Calculated properties

barium titanium oxide (BaTi₄O₉) (Pmmn); r²SCAN; cell volume per atom 12.5 Å³/atom
face-centered cubic Pt; BEEF-vdW; cell volume per atom 16.0 Å³/atom [measured: volume 15.09 Å³/atom (diffraction)]
nickel boride (Ni₃B) (Pnma); r2SCAN+D3; cell volume per atom 9.0 Å³/atom [measured: volume 9.48 Å³/atom (293 K, diffraction)]
diaspore (AlO₂H) (Pnma); RPBE; cell volume per atom 7.8 Å³/atom [measured: volume 7.37 Å³/atom (diffraction)]
α-NiS (P6₃/mmc); vdW-DF2; cell volume per atom 15.4 Å³/atom [measured: volume 13.60 Å³/atom (diffraction)]
Nb3Ir (Pm-3n); revTPSS; cell volume per atom 16.8 Å³/atom [measured: volume 16.89 Å³/atom (diffraction)]
CaZn2N2 (P-3m1); HSEsol; cell volume per atom 12.0 Å³/atom
B1 LaSe; LAK; cell volume per atom 29.8 Å³/atom [measured: volume 27.60 Å³/atom (diffraction)]
hexagonal GaInO₃; HSE06+D3; cell volume per atom 11.3 Å³/atom [measured: volume 11.42 Å³/atom (diffraction)]
spinel In₂CdO₄ (Fd3̄m); r2SCANh; cell volume per atom 13.8 Å³/atom [measured: volume 13.75 Å³/atom (diffraction)]
Cu2Sb (P4/nmm); SCAN; cell volume per atom 15.9 Å³/atom [measured: volume 16.28 Å³/atom (diffraction)]
SnCaSiO₅ (C2/c); HSE06+D3; cell volume per atom 12.0 Å³/atom [measured: volume 12.17 Å³/atom (diffraction)]
zinc-blende BN; BLYP; cell volume per atom 6.1 Å³/atom [measured: volume 5.91 Å³/atom (diffraction)]
Pr2Te4O11 (C2/c); revTPSS; cell volume per atom 15.5 Å³/atom [measured: volume 14.89 Å³/atom (diffraction)]
antifluorite Rb₂O (Fm3̄m); HSE06+D3; cell volume per atom 24.0 Å³/atom [measured: volume 25.52 Å³/atom (diffraction)]
Sc-Ag compound ScAg₂ (I4/mmm); LAK; cell volume per atom 19.9 Å³/atom
Ag8GeS6 (Pna21); AM05 (remark: it relaxed far from the starting structure); cell volume per atom 19.5 Å³/atom [measured: volume 19.99 Å³/atom (diffraction)]
ScAu2 (I4/mmm); SCAN; cell volume per atom 17.9 Å³/atom
orthorhombic WTe₂; B3LYP (remark: it relaxed far from the starting structure); cell volume per atom 48.9 Å³/atom
chromium carbide (Cr₇C₃) (Pnma); PBEsol; cell volume per atom 9.1 Å³/atom [measured: volume 9.63 Å³/atom (diffraction)]
delafossite PdCoO₂; r2SCAN+rVV10; cell volume per atom 10.1 Å³/atom
InTlP₂Se₆ (P1̄); r2SCAN+rVV10; cell volume per atom 26.6 Å³/atom [measured: volume 26.06 Å³/atom (175 K, diffraction)]
ThCr2Si2-type Pd₂BaAs₂; revPBE; cell volume per atom 22.2 Å³/atom
molybdenum iodide (MoI₂) (Cmce); rVV10; cell volume per atom 35.5 Å³/atom [measured: volume 34.64 Å³/atom (diffraction)]
higher manganese silicide Mn₁₅Si₂₆; r2SCANh; cell volume per atom 12.0 Å³/atom [measured: volume 12.18 Å³/atom (diffraction)]
rock-salt TiN (Fm-3m); optB86b-vdW; cell volume per atom 9.4 Å³/atom [measured: volume 9.49 Å³/atom (diffraction)]
kagome Sn₂Fe₃; r2SCAN+D4; cell volume per atom 16.2 Å³/atom
cubic BAs (F4̄3m); PBE; cell volume per atom 13.9 Å³/atom [measured: volume 13.63 Å³/atom (diffraction)]
senarmontite (Sb₂O₃); PBE0; cell volume per atom 18.9 Å³/atom [measured: volume 17.17 Å³/atom (diffraction)]
tetragonal perovskite TiBaO₃; optB86b-vdW; cell volume per atom 12.9 Å³/atom [measured: volume 12.86 Å³/atom (diffraction)]
MnLiPO₄ (Pnma); revPBE+D3 (remark: D3 may have made this false); cell volume per atom 10.6 Å³/atom [measured: volume 10.81 Å³/atom (diffraction)]
stannite Cu2ZnGeSe4 (I-42m); r2SCAN-L; cell volume per atom 22.1 Å³/atom [measured: volume 21.73 Å³/atom (diffraction)]